{"formula": "TiY₂N₃", "sg": "Immm", "xc": "r²SCAN", "atomic volume [Å^3/atom]": 12.8}
{"formula": "Ga₃CrMg₂", "sg": "Cmcm", "xc": "r²SCAN", "atomic volume [Å^3/atom]": 17.2}
{"formula": "magnesium ferrite (MgFe₂O₄)", "sg": "Fd-3m", "xc": "r2SCAN+U", "atomic volume [Å^3/atom]": 10.8, "experiment": "volume = 10.43 Å³/atom (diffraction)"}
{"formula": "NiGeB₂O₆", "sg": "R-3", "xc": "r2SCAN+U+rVV10", "atomic volume [Å^3/atom]": 8.5}
{"formula": "V₅Ba₂O₉", "sg": "P4/mmm", "case": "spin-restricted", "xc": "r²SCAN", "atomic volume [Å^3/atom]": 11.3}
{"formula": "HgAg₂SiSe₄", "sg": "Pc", "xc": "r2SCAN+rVV10", "atomic volume [Å^3/atom]": 25.3}
{"formula": "orthorhombic perovskite scandium aluminate", "xc": "r²SCAN", "atomic volume [Å^3/atom]": 9.3, "experiment": "volume = 9.30 Å³/atom (283 K, diffraction)"}
{"formula": "KSbO3-type Ru₃Bi₃O₁₁", "xc": "r²SCAN", "atomic volume [Å^3/atom]": 11.9, "experiment": "volume = 11.84 Å³/atom (diffraction)"}
{"formula": "ikunolite (Bi₄S₃)", "xc": "rev-vdW-DF2", "atomic volume [Å^3/atom]": 28.4, "experiment": "volume = 27.83 Å³/atom (diffraction)"}
{"formula": "Ga₃Fe₃Mn₂", "sg": "Pmmm", "xc": "r²SCAN", "atomic volume [Å^3/atom]": 12.9}
{"formula": "magnesium pyrosulfate (MgS₂O₇)", "sg": "P-1", "xc": "r²SCAN", "atomic volume [Å^3/atom]": 13.5}
{"formula": "TiV2O4", "sg": "C2/m", "xc": "r2SCAN+U", "atomic volume [Å^3/atom]": 10.6}
{"formula": "Be₃Tc", "sg": "P4/mmm", "xc": "r²SCAN", "atomic volume [Å^3/atom]": 9.6}
{"formula": "double perovskite In₂MnNiO₆", "xc": "r2SCAN+U", "atomic volume [Å^3/atom]": 10.4}
{"formula": "TlCdAc₂", "sg": "Fm-3m", "xc": "r²SCAN", "atomic volume [Å^3/atom]": 34.5}
{"formula": "Sc₃₁LaSr₁₆O₆₄", "sg": "Cm", "xc": "r²SCAN", "atomic volume [Å^3/atom]": 12.7}